compound  space group  system  measured  theory  result
K6(O2)Br4  R-3c  -  -  r2SCAN+rVV10  average volume per atom 30.5 A^3/atom
Mg3B5C  P-6m2  -  -  r2SCAN meta-GGA  average volume per atom 9.1 A^3/atom
BONH2  Pna21  -  -  r2SCAN meta-GGA  G-modulus 73 GPa; elastic modulus (E) 170 GPa
CuCdAuSiTe4  P222  -  -  HSE06+D3  net magnetization 0.00 μ_B/atom
AgNbO3  R-3  -  AgNbO3 (Pbcm): volume = 12.15 Å³/atom (292 K, diffraction)  r2SCAN meta-GGA  average volume per atom 13.5 A^3/atom
Sr7LaBi6Br2  Cm  -  -  r2SCAN+rVV10  G-modulus 15 GPa; elastic modulus (E) 38 GPa
K5AlO4  Pbca  -  -  HSE06 hybrid DFT  calculated minimum vertical gap between the valence and conduction bands 3.89 eV
trigonal ZrW2O8  -  -  -  r2SCAN meta-GGA  G-modulus 16 GPa; elastic modulus (E) 39 GPa
chalcopyrite MgGeAs2  -  -  -  r2SCAN meta-GGA  calculated Eg 1.22 eV
(20-1)-oriented Cs3BiTe3 surface  C2/c  -  -  r2SCAN+rVV10  surface formation energy 0.23 J/m²
Zn15Al4O20  I-4  -  -  r2SCAN meta-GGA  lowest of the three principal plasma energies 1.81 eV; plasma frequency anisotropy ωp,mid/ωp,max along the principal axes 1; solar-weighted absorptance of a planar surface 66 %; visible light transmittance of a film 10 nm thick 98 %; plasmonic quality factor −ε1/ε2 at 633 nm 0.00; optical reflectivity at a wavelength of 633 nm 0.00 %
Li6C3Cl2  P21/c  -  -  r2SCAN, from the elastic constants  longitudinal sound velocity vl (polycrystalline average) 6.51 km s⁻¹; S-wave velocity VS of the polycrystalline aggregate 3.65 km s⁻¹; ΘD (elastic) 510 K
CuO  Pm-3m  temperature: 300  CuO (C2/c): thermal conductivity = 17.6 W/(m K) (300 K)  Boltzmann equation in PET-OMat, on a structure that the potential relaxed and DFT didn't  orientationally averaged κph at T = 300 K from the BTE with MLIP force constants 6.05 W/(m K); phonon thermal conductivity in the direction of highest conductivity at 300 K from Boltzmann transport calculations with an ML potential 6.05 W/(m K); phonon thermal conductivity κph in the direction where it is lowest, from the Boltzmann equation with an ML potential at 300 K 6.05 W/(m K); κL anisotropy (max/min) at 300 K from the phonon BTE with an ML potential 1.00; isotopically pure mean κL at 300 K (MLIP, BTE) 6.09 W/(m K); mode-averaged relative phonon linewidth ⟨Γ/ω⟩ (MLFF + BTE, 300 K) 7.76 %
NiPdO3  R3c  -  -  r2SCAN+U  decomposition energy (negative if stable) 26 meV per atom
Mg3Ge2  R-3c  -  -  r2SCAN meta-GGA  G-modulus 30 GPa; elastic modulus (E) 76 GPa
YMn2H  C2/m  -  -  DFT (PBEsol)  average volume per atom 12.7 A^3/atom